Q: What does r2SCAN+rVV10 give for YAgSe2 (No. 164) (remark: without LO-TO splitting)?
A: The maximum zone-center phonon frequency (no LO-TO splitting) is 208 cm⁻¹.

Q: What does DFT (r2SCAN) give for HfTi2S6 (No. 12) (remark: without LO-TO splitting)?
A: The maximum zone-center phonon frequency (no LO-TO splitting) is 376 cm⁻¹.

Q: What does r2SCAN+rVV10 give for Ba3WO5Cl2 (Amm2) (remark: without LO-TO splitting)?
A: The maximum zone-center phonon frequency (no LO-TO splitting) is 956 cm⁻¹.

Q: What does DFT (r2SCAN) give for Rb2Pb2Si4O11 (No. 5) (remark: without LO-TO splitting)?
A: The maximum zone-center phonon frequency (no LO-TO splitting) is 1095 cm⁻¹.

Q: What does DFT (r2SCAN) give for Li5NBr2 (No. 71) (remark: without LO-TO splitting)?
A: The maximum zone-center phonon frequency (no LO-TO splitting) is 653 cm⁻¹.

Measurements on TeO2 (P41212) find a highest zone-centre phonon of 786 cm⁻¹ (at 85 K, by Raman scattering, on a single crystal).
Task: estimate the DFT (r2SCAN) result for TeO2 (P3221) (remark: without LO-TO splitting).
Answer: maximum zone-center phonon frequency (no LO-TO splitting) 770 cm⁻¹

Q: What does r2SCAN+rVV10 give for KLiF2 (No. 61) (remark: without LO-TO splitting)?
A: The maximum zone-center phonon frequency (no LO-TO splitting) is 622 cm⁻¹.

Task: estimate the DFT (r2SCAN) result for bismuth scandate (No. 160) (remark: without LO-TO splitting).
Answer: maximum zone-center phonon frequency (no LO-TO splitting) 617 cm⁻¹

Task: estimate the r2SCAN+rVV10 result for thallium(I) arsenate (No. 173) (remark: without LO-TO splitting).
Answer: maximum zone-center phonon frequency (no LO-TO splitting) 801 cm⁻¹

Task: estimate the DFT (r2SCAN) result for Co3RhP8 (P1) (remark: without LO-TO splitting).
Answer: maximum zone-center phonon frequency (no LO-TO splitting) 491 cm⁻¹

Task: estimate the DFT (r2SCAN) result for NaSbTe2 (No. 166) (remark: without LO-TO splitting).
Answer: maximum zone-center phonon frequency (no LO-TO splitting) 165 cm⁻¹

Task: estimate the r2SCAN+rVV10 result for K2AuNbO4 (Amm2) (remark: without LO-TO splitting).
Answer: maximum zone-center phonon frequency (no LO-TO splitting) 831 cm⁻¹

Q: What does r2SCAN+rVV10 give for TlScTe2 (R-3m) (remark: without LO-TO splitting)?
A: The maximum zone-center phonon frequency (no LO-TO splitting) is 236 cm⁻¹.

Q: What does r2SCAN+rVV10 give for CaNbVO6 (Cm) (remark: without LO-TO splitting)?
A: The maximum zone-center phonon frequency (no LO-TO splitting) is 908 cm⁻¹.

Q: What does DFT (r2SCAN) give for Na3Li9As4 (No. 221) (remark: without LO-TO splitting)?
A: The maximum zone-center phonon frequency (no LO-TO splitting) is 425 cm⁻¹.

Q: What does r2SCAN+rVV10 give for RbAgAu2Te2 (No. 12) (remark: without LO-TO splitting)?
A: The maximum zone-center phonon frequency (no LO-TO splitting) is 212 cm⁻¹.

Task: estimate the r2SCAN+rVV10 result for IrSbTe (No. 198) (remark: without LO-TO splitting).
Answer: maximum zone-center phonon frequency (no LO-TO splitting) 210 cm⁻¹

Q: What does r2SCAN+rVV10 give for TlLuW2O8 (P-3m1) (remark: without LO-TO splitting)?
A: The maximum zone-center phonon frequency (no LO-TO splitting) is 1009 cm⁻¹.

Task: estimate the DFT (r2SCAN) result for CsWO2F3 (No. 74) (remark: without LO-TO splitting).
Answer: maximum zone-center phonon frequency (no LO-TO splitting) 1016 cm⁻¹

Q: What does DFT (r2SCAN) give for Lu(BF4)F2 (Pbca) (remark: without LO-TO splitting)?
A: The maximum zone-center phonon frequency (no LO-TO splitting) is 1174 cm⁻¹.

Task: estimate the DFT (r2SCAN) result for YScV2O8 (No. 119) (remark: without LO-TO splitting).
Answer: maximum zone-center phonon frequency (no LO-TO splitting) 941 cm⁻¹

Q: What does r2SCAN+rVV10 give for NaMgBO3 (No. 15) (remark: without LO-TO splitting)?
A: The maximum zone-center phonon frequency (no LO-TO splitting) is 1271 cm⁻¹.

Q: What does r2SCAN+rVV10 give for K2BiCuCl6 (No. 146) (remark: without LO-TO splitting)?
A: The maximum zone-center phonon frequency (no LO-TO splitting) is 284 cm⁻¹.

Task: estimate the r2SCAN+D4 result for Th2AsO5F (No. 2) (remark: without LO-TO splitting).
Answer: maximum zone-center phonon frequency (no LO-TO splitting) 750 cm⁻¹